Simulation summary

* intermetallic FeAl (P4/mmm): r²SCAN enthalpy of formation -0.20 eV/atom; vs measured: FeAl (B2, Pm-3m): formation enthalpy -0.26 eV/atom
* CsLiCdS2 (cesium lithium cadmium sulfide) (I-4m2), neutral Cd vacancy: r2SCAN+rVV10 change in net magnetic moment per vacancy 0.00 μB
* AcRuSi3 (actinium ruthenium silicide) (I4mm), (112)-oriented surface: r²SCAN surface energy 1.26 J m⁻²
* Ca2LaSiN (P4/mmm): r2SCAN+rVV10 crystallographic density Dx 3.80 g/cc, formation energy with respect to competing phases -32 meV per atom, crystal binding energy relative to isolated atoms 4.65 eV/atom, density of states at the Fermi level 0.02 per eV per atom
* AcInSi (actinium indium silicide) (I41md), (112)-oriented surface: r²SCAN surface energy 0.69 J m⁻²
* LiSbF6 (R-3): r2SCAN+rVV10 crystallographic density Dx 4.19 g/cc, formation energy with respect to competing phases -149 meV per atom, crystal binding energy relative to isolated atoms 3.99 eV/atom
* Ba(BrO3)Br (Cmc21): r²SCAN crystallographic density Dx 3.80 g/cc, crystal binding energy relative to isolated atoms 3.35 eV/atom
* intermetallic GdCu5 (P6/mmm): r²SCAN crystallographic density Dx 8.95 g/cc, crystal binding energy relative to isolated atoms 4.08 eV/atom, density of states at the Fermi level 0.57 per eV per atom
* ThFe2Si2 (thorium iron silicide) (I4/mmm), (001)-oriented surface, without spin polarization: GGA-PBE surface energy 1.65 J m⁻²
* PbLaBiO6 (lead lanthanum bismuth oxide) (P312): HSE computed smallest direct gap 3.19 eV
* KTa3N5 (potassium tantalum nitride) (Cmcm): GGA-PBE average volume per atom 12.5 Å³ per atom
* 10-micron film of 2H BP doped to a level of 6 x 10^15 per cm³: VASP (PBE) VBD 376 V, E_max at breakdown 0.951 MV/cm, field for an electron ionization rate of 10⁴ cm⁻¹ 1.13 MV/cm, electron drift speed at breakdown 1.04 10⁷ cm/s
* Ba2P2O7 (Pnma): DD-r2SCANH with spin-orbit coupling smallest vertical gap relative to the band gap Eg, both from DD-r2SCANH 0.00 eV
* AlSb grown at 600 °C (anion share 0.55) with Be at a doping level of 10^18.1 cm⁻³: our DFT code (r2SCAN) log₁₀ of the hole density in cm⁻³ 18.02, acceptor ionization energy EA 0.0293 eV, solute supersaturation Δμ -0.448 eV
* YInF6 (yttrium indium fluoride) (Pmn21): r2SCAN+rVV10 electron effective mass for density of states calculations 0.62 mₑ, effective electron mass mn* in the direction of lowest mass 0.54 mₑ, effective electron mass mn* in the direction of largest mass 0.71 mₑ, CB to CB+1 separation ΔE at the CBM k-point 2.47 eV, hole density-of-states effective mass 22.48 mₑ, hole effective mass in the lightest direction 3.16 mₑ
* 9 µm of 3C-BN, doped to 2e15 cm⁻³: GGA-PBEsol formation enthalpy from the binaries 0.0 meV per atom
* ZrBr4 (zirconium bromide) (Pca21): HSE computed smallest direct gap 3.86 eV
* NV⁻ defect with Sn(side) and Ge(back) in 3C-SiC strained by (+0.9, +2, −1.6)%: PBE spin-spin tensor axial zero-field splitting 1578 MHz, rhombic zero-field splitting parameter E 41.9 MHz
* Nb5Cu4Si4 (niobium copper silicide) (I4/m): r²SCAN enthalpy of formation -0.54 eV/atom
* FeWN2 (P63/mmc): r²SCAN average volume per atom 9.8 Å³ per atom
* intermetallic BaNi2Ga3 (100) (Cmcm), without spin polarization: r²SCAN surface energy 1.01 J m⁻²
* 45% WS2-alloyed MoS2:Nb (N_Nb = 10^20.43 cm⁻³, T_growth = 1100 °C, anion share = 0.8): VASP (PBEsol) log₁₀ of the hole density in cm⁻³ 20.43, log10 of the solid solubility limit in atoms/cm³ 20.94, solute supersaturation Δμ -0.383 eV
* LiPaO3 (lithium protactinium oxide) (Immm): HSE computed smallest direct gap 4.49 eV
* intermetallic ThAu2Hg (Pmmn): r²SCAN computed energy band gap 0.00 eV
* Ca in Al14Ga22N36: VASP (PBE+U) defect energy level relative to the valence band maximum 0.9355 eV, log10(cp) -6.39 cm³/s, temperature of the DLTS peak 417 K, Cn,rad 0.178 10⁻¹³ cm³/s
* GaAs, doped with 10^18.5 cm⁻³ Zn, grown at 900 °C with anion share 0.66: our DFT code (r2SCAN) (remark: in holes, at the solubility limit) log10 doping limit (cm⁻³) 20.74
* ErRh4B4 (P42/nmc): r²SCAN average volume per atom 11.5 Å³ per atom; vs measured: volume 11.48 Å³/atom (diffraction)
* 50% GaSb-alloyed GaAs:Ge (N_Ge = 10^18.43 cm⁻³, T_growth = 500 °C, anion share = 0.06): VASP (PBEsol) log₁₀ of the hole density in cm⁻³ 18.61, log10 of the solid solubility limit in atoms/cm³ 20.25, solute supersaturation Δμ -0.541 eV
* ZnAl2S4 (zinc aluminum sulfide) (P21/m): r2SCAN+rVV10 average volume per atom 19.7 Å³ per atom; vs measured: ZnAl2S4 (Fd-3m): volume 17.88 Å³/atom (diffraction)
* ScRh3V4O16 (scandium rhodium vanadium oxide) (C2/m): LDA average volume per atom 11.7 Å³ per atom
* YNiC2 (yttrium nickel carbide) (Amm2): r²SCAN computed energy band gap 0.00 eV
* Hf2Se (hafnium selenide) (P-3m1), (0001)-oriented surface: r2SCAN+rVV10 surface energy 1.34 J m⁻²